orthorhombic BaTiO3 | PBE | cell volume per atom: 13.4 Å^3/atom [measured: volume = 12.87 Å³/atom (diffraction)]
La2ScAlO6 (No. 148) | PBEsol | cell volume per atom: 11.9 Å^3/atom
InAlSbAs (P3m1) | optB86b-vdW | cell volume per atom: 29.3 Å^3/atom
MgGe2ZnO4 (Cmmm) | PBE | cell volume per atom: 12.0 Å^3/atom
MnP-type PdSi (Pnma) | PET-OMAD-S (machine-learned potential) | cell volume per atom: 14.5 Å^3/atom [measured: volume = 14.51 Å³/atom (diffraction)]
Hf2ZrSnTi4O16 (C2) | PBE | cell volume per atom: 11.0 Å^3/atom
ordered Sn0.5Si0.5O2 (No. 5) | PBE | cell volume per atom: 19.5 Å^3/atom
Mg3ZnCd2Te6 (No. 157) | PBEsol | cell volume per atom: 32.7 Å^3/atom
NbMoSe3S (P3m1) | LDA | cell volume per atom: 19.5 Å^3/atom
B2 LaZn | PBE | cell volume per atom: 26.5 Å^3/atom [measured: volume = 26.37 Å³/atom (diffraction)]
ZnBi (No. 61) | PET-OMAD-S (machine-learned potential) | cell volume per atom: 26.2 Å^3/atom [measured: ZnBi (P63mc): volume = 33.44 Å³/atom (diffraction)]
rutile VO2 (P42/mnm) | MACE-MPA-0 (machine-learned potential) (remark: doubtful: it relaxed to a cell whose proportions differ from the given one's by over 8%) | cell volume per atom: 10.3 Å^3/atom [measured: volume = 9.77 Å³/atom (diffraction)]